Simulation summary

crystal; space group; system; method; remark; result; experimental value
HgGaBr4; P-1; at 1.5 GPa; HSE06+D3(BJ); -; calculated Eg^dir 3.482 eV; -
ordered Cd0.25Hg0.75O; No. 6; biaxially strained by +2% in the (010) plane; HSEsol+SOC; -; calculated Eg^dir 1.959 eV; -
Ag1 Cl6 I1; No. 225; -; SCAN; doubtful: the gap is so narrow that the bands may be crossed or inverted; calculated Eg^dir 1.406 eV; -
S6 Sn2 Ti1; No. 12; at the lattice parameters of Sn2TiSe6; HSE06; -; calculated Eg^dir 0.652 eV; -
Br2 H1 K1; No. 166; -; HSE06; -; "calculated Eg^dir 5.623 eV; harmonic mean of the directional hole effective masses 1.480 m_e; isotropic shear modulus μ (Hill approximation) 1.73 GPa; Hill Young's modulus EH 4.88 GPa; elastic stiffness c11 10.73 GPa; elastic stiffness c12 7.09 GPa"; -
Ca1 Ra1 Se2; No. 166; at the lattice parameters of RaPbSe2; HSE06; -; calculated Eg^dir 3.169 eV; -
Ba3 Mo1 O6; No. 12; biaxially strained by +1.5% in the (001) plane, cell otherwise fixed; HSE06; -; "calculated Eg^dir 3.707 eV; strain energy per atom 4.714 meV per atom; mean biaxial stress (tension positive) 2.920 GPa"; -
Al1 Cd1 In1 Se3 Te1; No. 1; -; evGW0@r²SCAN; -; calculated Eg^dir 2.481 eV; -
Be1 Te1; No. 136; pressurized to 1 GPa; GLLB-SC; -; calculated Eg^dir 3.347 eV; Be1 Te1 (F-43m) at ambient pressure: smallest direct gap 4.1 eV (298 K)
rhombohedral KNbO3; R3m; +2% biaxial strain in the (0001) plane, other dimensions held; r2SCAN; -; calculated Eg^dir 3.906 eV; -
S3 Se5; No. 1; pressurized to 8 GPa; r²SCAN+D3(BJ); -; calculated Eg^dir 1.114 eV; -
K1 Sb1 Te2; No. 99; -; HSE06; -; calculated Eg^dir 0.537 eV; -
Be2 Sn1 Te5 Zn2; No. 44; -; DSH; -; calculated Eg^dir 1.540 eV; -
ordered Sn0.8Ge0.2S; No. 79; -; r2SCAN; -; calculated Eg^dir 0.601 eV; -
As1 Ga3 In1 P3; No. 160; -; evGW0@r²SCAN; -; calculated Eg^dir 1.309 eV; -
Pb1 S2; No. 140; -; HSE06; -; calculated Eg^dir 1.406 eV; -
cuprite (Cu2O); -; biaxially strained by +1.5% in the (111) plane; WC; -; calculated Eg^dir 0.499 eV; unstrained Cu2O (cuprite, Pn-3m): band gap 2.17 eV
MgCd2S3; Immm; +1.5% shear strain between [010] and [001]; r2SCAN; -; calculated Eg^dir 1.225 eV; -
ordered LiCl0.5I0.5; No. 122; biaxially strained by -3% in the (001) plane; HSE06; -; calculated Eg^dir 5.619 eV; -
rutile GeO2; -; +1.5% shear deformation between [001] and [100]; HLE17; -; calculated Eg^dir 1.912 eV; unstrained GeO2 (rutile, P42/mnm): band gap 4.6 eV (single crystal, spectroscopic ellipsometry)
delafossite AgAlO2; No. 166; -; SOGGA11-X; -; calculated Eg^dir 6.302 eV; -
Au1 S1; No. 12; biaxially strained by -2.25% in the (100) plane, cell otherwise fixed; B3PW91; -; calculated Eg^dir 2.569 eV; -
Hg2 Mg1 Pb1 S4; No. 121; -; HISS; -; "calculated Eg^dir 2.747 eV; harmonic mean of the directional hole effective masses 0.747 m_e; isotropic shear modulus μ (Hill approximation) 7.06 GPa; Hill Young's modulus EH 20.33 GPa; elastic stiffness c11 70.89 GPa; elastic stiffness c12 54.28 GPa"; -
BaB2SnO6; R-3; -1.5% biaxial strain in the (0001) plane, other dimensions held; HSE06; -; calculated Eg^dir 6.273 eV; -
Cu1 O1 Sc1 Se1; No. 129; at the lattice parameters of ScCuOS; DD-RSH-CAM; -; calculated Eg^dir 3.064 eV; -
AgZnSO4F; C2/c; on the lattice of NaZnSO4F; PBEsol+D3; -; calculated Eg^dir 2.524 eV; -
ordered Al0.5In0.5N; No. 115; uniaxial [100] strain of +3%, laterally clamped; r2SCAN; -; calculated Eg^dir 1.310 eV; Al0.5In0.5N (alloy, wurtzite, P63mc): optical gap 2.56 eV (film, sputtered on sapphire, degenerate n-type 10^20-10^21 cm-3, Burstein-Moss shifted)
Na2 Nb1 O4 Tl1; No. 121; -; PBEsol; -; calculated Eg^dir 3.531 eV; -
Cd1 Pb3 S2 Se2; No. 160; uniaxial strain ε = -3% along [11-20]; r²SCANh+SOC; -; "calculated Eg^dir 1.138 eV; strain energy per atom 2.498 meV per atom; applied uniaxial stress (σ > 0 for tension) -1.226 GPa"; -
Au2 In1 O6 Sc1; No. 10; -; HISS+SOC; -; calculated Eg^dir 3.123 eV; -
Bi3 S3 Sb1 Te3; No. 6; -; HSE06+D3(BJ); -; calculated Eg^dir 0.828 eV; -
Ca1 Mg1 Mo1 O6 Sr1; No. 216; -; r2SCAN; -; calculated Eg^dir 2.494 eV; -